With HSE06, we obtain for orthorhombic CoGa₇N₈ (Fmmm, #69) (closely spaced dopants) a computed widest gap near the Fermi level of 2.116 eV and a computed gap between filled and empty levels of 2.116 eV. With HSE06, we obtain for a Bi_{Zn} center (site 2 of 3) in monoclinic Mo₂Zn₃O₉ (P2₁/m, #11) (on 1 of 6 sublattice sites) a computed widest gap near the Fermi level of 2.743 eV, a computed gap between filled and empty levels of 1.259 eV and a net spin moment of the cell of 1 μB. Calculations on a Ti_{Ge} center in stannite CdCu₂GeSe₄ (I4̄2m, #121) (on 1 of 4 sublattice sites) with r2SCAN0 yield a computed widest gap near the Fermi level of 2.103 eV and a computed gap between filled and empty levels of 2.103 eV. When undoped CdCu2GeSe4 (tetragonal stannite, I-42m) is measured, the band gap is 1.2 eV (single crystal, 300 K, optical absorption). With LC-ωPBE, we obtain for rhombohedral Al₇P₂AsSb₄ (R3m, #160) a computed widest gap near the Fermi level of 5.752 eV and a computed gap between filled and empty levels of 5.752 eV. With PBEsol, we obtain for monoclinic ordered AlAs₀.₈Sb₀.₂ (Cm, #8) a computed widest gap near the Fermi level of 0.820 eV and a computed gap between filled and empty levels of 0.820 eV. Calculations on Cr substituting for Hf in HfSe3 (P21/m) (1 in 8) with HSE06 yield a computed widest gap near the Fermi level of 0.937 eV, a computed gap between filled and empty levels of 0.937 eV, a net spin moment of the cell of 2 μB and a largest spin moment on one atom of 3.078 μB. Measurements on undoped HfSe3 (ZrSe3 type, P21/m) find an optical gap of 1.02 eV (diffuse reflectance spectroscopy). With r2SCAN+D3(BJ)-ATM, we obtain for monoclinic Ba₃SSe₂ (C2/c, #15) a computed widest gap near the Fermi level of 2.396 eV and a computed gap between filled and empty levels of 2.396 eV. Calculations on a Ni_{V} center in palmierite-type V₂Sr₃O₈ (on 1 of 4 sublattice sites) with HSE06 yield a computed widest gap near the Fermi level of 1.852 eV, a net spin moment of the cell of 1 μB and a largest spin moment on one atom of 1.179 μB. In experiments on undoped V2Sr3O8 (R-3m), the band gap is 3.45 eV (powder, 295 K, UV-visible diffuse reflectance). Calculations on Cl substituting for O in GaPOS3 (P1) (16.7% Cl) with PBEsol+D3 (remark: doubtful) yield a computed widest gap near the Fermi level of 1.229 eV. With r2SCAN+rVV10, we obtain for In2Ga5P6As (P1) a computed widest gap near the Fermi level of 1.512 eV and a computed gap between filled and empty levels of 1.512 eV. With DD-r2SCANH, we obtain for an In_{Cu} center in 2H-CuScO₂ (P6₃/mmc, #194) (on 1 of 8 sublattice sites) a computed widest gap near the Fermi level of 1.939 eV and a computed gap between filled and empty levels of 1.939 eV. Experimentally, undoped CuScO2 (3-layer polytype, R-3m) has an optical gap of 3.88 eV (powder, UV-vis absorption spectra). Calculations on a Te_{P} center in chalcopyrite ZnGeP₂ (on 1 of 16 sublattice sites) with PBEsol yield a computed widest gap near the Fermi level of 0.908 eV and a computed gap between filled and empty levels of 0.000 eV. Measurements on undoped ZnGeP2 (I-42d) find a band gap of 2.2 eV. With HSEsol, we obtain for an In_{Pb} center in a sheet of Pb₂CaO₂Cl₂ (on 1 of 10 sublattice sites) a computed widest gap near the Fermi level of 1.889 eV, a computed gap between filled and empty levels of 1.889 eV, a net spin moment of the cell of 1 μB and a largest spin moment on one atom of 0.162 μB. With RS-DDH+SOC, we obtain for a Sr_{Ba} center in orthorhombic SnBaO₃ (Imma, #74) (on 1 of 6 sublattice sites) a computed widest gap near the Fermi level of 3.404 eV and a computed gap between filled and empty levels of 3.404 eV. When undoped SnBaO3 (perovskite, Pm-3m) is measured, the band gap is 3.0 eV (approximate). With revM06, we obtain for β-Sr₂SiO₄ a computed widest gap near the Fermi level of 8.272 eV and a computed gap between filled and empty levels of 8.272 eV. Calculations on KCd2F5 (Immm) with vdW-DF3-opt2 yield a computed widest gap near the Fermi level of 3.359 eV and a computed gap between filled and empty levels of 3.359 eV.